Simulation summary

[PBEsol] orthorhombic Co2NiCu (#25), -3.6% biaxial strain in the (001) plane: average volume per atom = 10.2 Å^3/atom
[PET-MAD-S 1.6 (machine-learned potential)] monoclinic Y3Sc2GaN6 (#8): average volume per atom = 12.8 Å^3/atom
[PBEsol] tetragonal Cr2HF (#115) (remark: not the ground state): average volume per atom = 10.3 Å^3/atom
[PET-OMat-S (machine-learned potential)] monoclinic Cd3ZnSSe3 (#6), +2.4% biaxial strain in the (001) plane: average volume per atom = 28.0 Å^3/atom
[r2SCAN+SOC] tiemannite (mercuric selenide): average volume per atom = 29.2 Å^3/atom [observed: volume 28.07 Å³/atom (diffraction)]
[MACE-MPA-0 (machine-learned potential)] tetragonal In2ScAlO6 (#123): average volume per atom = 11.9 Å^3/atom
[PBEsol] hexagonal CoS (cobalt monosulfide) (#194): average volume per atom = 14.3 Å^3/atom
[r²SCAN] Ga3AlN4 (Cmmm): average volume per atom = 9.1 Å^3/atom
[Tersoff (force field)] rhombohedral Ge3Si (#160), -1.5% biaxial strain in the (0001) plane: average volume per atom = 21.4 Å^3/atom
[RPBE] monoclinic Ga4Al2P5As (#8), +1% biaxial strain in the (001) plane: average volume per atom = 22.4 Å^3/atom
[GFN1-xTB (tight binding)] alpha-titanium: average volume per atom = 18.3 Å^3/atom [observed: volume 17.66 Å³/atom (diffraction)]
[PET-OMat-S (machine-learned potential)] trigonal Ga3SbAs2 (#156): average volume per atom = 25.9 Å^3/atom
[PBEsol] trigonal HfZrCrN3 (#156), -0.75% uniaxial strain along [1-100]: average volume per atom = 10.4 Å^3/atom
[SCAN] galena (PbS) (Fm-3m), +2.4% uniaxial strain along [111]: average volume per atom = 26.6 Å^3/atom [observed: unstrained PbS (Fm-3m): volume 25.86 Å³/atom (120 K, diffraction)]
[r²SCAN] tetragonal HfO2 (hafnium dioxide) (#137): average volume per atom = 11.1 Å^3/atom [observed: HfO2 (P21/c): volume 11.53 Å³/atom (diffraction)]
[PBEsol] orthorhombic SnSi9 (#44): average volume per atom = 21.2 Å^3/atom